As measured, PbMoO4 (I41/a) has a thermal conductivity of 1.5 W/(m K) (295 K, quoted from Pinnow et al.). Calculations on PbMoO4 (lead molybdate) [No. 14] (temperature: 300) with Boltzmann equation in r²SCAN+U yield a r2SCAN+U BTE lattice thermal conductivity κ_lat at 300 K, averaged over x, y and z of 0.71 W/m·K, a lowest directional κL at 300 K (r2SCAN+U, phonon BTE) of 0.54 W/m·K, a κL,max/κL,min at 300 K from the r²SCAN+U phonon BTE of 1.59, a r2SCAN+U average phonon linewidth-to-frequency ratio at 300 K of 6.6 % and a fraction of the lattice thermal conductivity from wave-like tunneling at 300 K in r2SCAN with a Hubbard U correction of 65 %.
Calculations on Gd9Ti6TaO28 [No. 1] with r2SCAN yield a lowest zone-center optical phonon frequency of 35 1/cm.
With r2SCAN, we obtain for ZrGeO4 (zirconium germanate) [No. 141] (temperature: 300) a lattice thermal conductivity κL in the c direction at 300 K from the phonon BTE with the r2SCAN functional of 15.59 W/m·K.
Calculations on KCuThS3 [Cmcm] with r²SCAN+rVV10 yield an average volume per atom of 24.4 Å³ per atom.
With r2SCAN, we obtain for CsRb3Ir4Ta4O24 [Pmm2] a net magnetic moment μ of 0.00 μB/atom.
With r2SCAN, we obtain for Fe7Co2 [P-3m1] a maximum local moment m_max of 2.89 Bohr magnetons, a saturation magnetic polarisation Js of 2.49 T, a spin polarization ratio at the Fermi energy (absolute value) of 23 % and an energy advantage of parallel spin alignment over the best alternative arrangement of 150 meV per magnetic atom.
With r²SCAN+rVV10, we obtain for the (310) surface of Se8S [C2] a surface energy σ of 0.18 J/m2.
Calculations on TbPd2PtB [No. 99] with r2SCAN yield a K0 of 167 GPa.
In the lab, ClF3 (Pnma) shows a density of 2.53 g/cm³ (solid, 153 K). Calculations on ClF3 (chlorine trifluoride) [No. 62] with r²SCAN+rVV10 yield a calculated density of 2.78 g cm⁻³, an E_hull (compound itself excluded from the hull) of -63 meV per atom and a cohesive energy of the solid of 1.73 eV per atom.
Calculations on ZrAs [Fm-3m] (spin-orbit: if heavy) with anisotropic Eliashberg theory in r²SCAN yield a Tc (anisotropic Eliashberg, r2SCAN, any SOC correction included) of 7.9 K.
With r²SCAN+rVV10, we obtain for LuCuZnTe3 [R3m] an average volume per atom of 27.3 Å³ per atom.
Calculations on LiZnGaGeP2S2 [P-421m] with HSE06 yield a computed VBM–CBM gap of 1.85 eV.